Calculated properties

Q: What does HSE06 give for S2ScTl (P63/mmc)?
A: The theoretical minimum direct energy gap is 2.64 eV.

Task: estimate the r²SCAN result for K3La2Ta3O12 (P1).
Answer: theoretical minimum direct energy gap 4.11 eV

Q: What does HSE06 give for NaTlO2 (R-3m)?
A: The theoretical minimum direct energy gap is 2.00 eV.

Q: What does r2SCAN+rVV10 give for MnRh2Se3Te (Imm2)?
A: The theoretical minimum direct energy gap is 0.53 eV.

Task: estimate the r2SCAN+U result for CuMn(CO3)2 (P-1).
Answer: theoretical minimum direct energy gap 0.75 eV

Q: What does HSE06 give for ordered Ga0.25Al0.75N (Pmn21)?
A: The theoretical minimum direct energy gap is 4.98 eV, the ρ_calc is 4.04 g/cm^3 and the energy relative to competing phases is 2 meV/atom.
As measured, Ga0.25Al0.75N (alloy, wurtzite, P63mc) has a band gap of 5.25 eV (film, 300 K, deep-UV photoluminescence).

Task: estimate the r2SCAN+rVV10 result for Ba2F12Rb2V3 (P-3).
Answer: theoretical minimum direct energy gap 2.93 eV

Q: What does HSE06 give for Al2MgS4 (R-3m)?
A: The theoretical minimum direct energy gap is 3.17 eV.
In the lab, Al2MgS4 (Pnma) shows a band gap of 4.14 eV (single crystal, 300 K, optical energy gap).

Task: estimate the HSE06 result for Ga4Se3S (P3m1).
Answer: theoretical minimum direct energy gap 2.11 eV

Q: What does HSE06 give for CaI2 (Fd-3m)?
A: The theoretical minimum direct energy gap is 4.64 eV.

Q: What does GGA-PBE give for Mg2Zr5O12 (P1) (no spin)?
A: The theoretical minimum direct energy gap is 4.12 eV.

Task: estimate the HSE06 result for MgB2O4 (P21/c).
Answer: theoretical minimum direct energy gap 6.85 eV

Task: estimate the HSE06 result for Ge2O8Pb2Th (P3).
Answer: theoretical minimum direct energy gap 3.96 eV

Q: What does HSE06 give for KOH·2H2O (Pmm2)?
A: The theoretical minimum direct energy gap is 6.21 eV.

Q: What does r2SCAN+U+rVV10 give for ordered W0.5Mo0.5Cl3 (P-31m)?
A: The theoretical minimum direct energy gap is 3.35 eV.

Q: What does r²SCAN give for CuH2Rb (Fd-3m)?
A: The theoretical minimum direct energy gap is 2.37 eV.